In2ZnS2Se2 (space group #1); optB86b-vdW; computed electronic band gap 1.18 eV
CuAg7 (space group #69); DFT-HSE06; computed electronic band gap 0.00 eV
Al2Ga3Sb5 (space group #160); DFT-HSE06; computed electronic band gap 0.96 eV [experiment: Al0.4Ga0.6Sb (alloy, F-43m): band gap 1.16 eV (300 K, cast ingot, p-type 8.6e17 to 2.8e18 cm-3, optical)]
BiAg2KCl6 (space group #148); DFT-r2SCAN; computed electronic band gap 3.58 eV
SnMnF6 (space group #2); HISS; computed electronic band gap 5.34 eV
MgB2C2 (space group #58), +3.6% shear strain between [010] and [001]; DFT (LDA); computed electronic band gap 1.16 eV
Au4ScHfMg2Sr2 (space group #21), on the lattice of Sr2Mg2HfScPt4; DFT-r2SCAN; computed electronic band gap 0.00 eV
In3Al2N5 (space group I-4m2); DFT-HSE06; computed electronic band gap 1.53 eV [experiment: Al0.40In0.60N (alloy, P63mc): optical gap 2.3 eV (film, 298 K, apparent gap, high residual carrier concentration, optical transmittance)]
V2MgS6 (space group #12), +1.5% biaxial strain in the (001) plane; PBEsol+DMFT; computed electronic band gap 0.80 eV
GaInAg2Te4 (space group #82); DFT-HSE06; computed electronic band gap 1.10 eV [experiment: AgGa0.5In0.5Te2 (alloy, I-42d): band gap 1.16 eV (film, 295 K, optical absorption edge)]
Al5PSb4 (space group I-4), +2.4% biaxial strain in the (001) plane; DD-PBE0; computed electronic band gap 1.41 eV
ScGe2SbS5 (space group #8); DFT-HSE06; computed electronic band gap 1.70 eV
PbSnTl2S3 (space group #8); optB88-vdW; computed electronic band gap 0.34 eV
InHf4ZnC2 (space group #187); DFT-HSE06; computed electronic band gap 0.00 eV
AlGaB3N5 (space group #160); DFT-HSE06; computed electronic band gap 3.66 eV
Ca2AuGa (space group Fm-3m); vdW-DF3-opt1; computed electronic band gap 0.00 eV